Computed values

V3Co (Pm-3n), -2% uniaxial strain along [001] by r2SCAN+rVV10 → cell volume per atom 12.1 Å3/atom
ordered Cd0.5Hg0.5S (Pna21, No. 33), +0.75% biaxial strain in the (001) plane by HSE → computed VBM–CBM gap 1.29 eV
Ga2 Mg2 S5 (P-3m1, No. 164) by sX-LDA → computed minimum direct energy gap 2.056 eV
low cristobalite (SiO2), +4.5% shear strain between [001] and [110] by Tersoff (force field) → E_strain 4.355 meV atom⁻¹, stress in shear 2.026 GPa
Hg1 In1 Pd10 Se2 (I4/mmm, No. 139) by r²SCAN → a-axis lattice constant 5.734 Å, c 14.16 Å, theoretical density 10.97 g/cm^3, mean nearest-neighbour distance 2.632 Å, shortest Pd–neighbor distance in the first coordination shell 2.546 Å
Zr3Ga2 (P4/mbm) by GGA-PBEsol → cell volume per atom 19.4 Å3/atom; vs experiment: volume 19.94 Å³/atom (diffraction)
SrAl2S4 (I422) by HSE → a-axis lattice constant 7.499 Å, c 5.886 Å, theoretical density 2.708 g/cm^3, mean nearest-neighbour distance 2.387 Å
Co4 Pd1 (I4/m, No. 87) by PET-OMat-S (machine-learned potential) → bulk modulus 166 GPa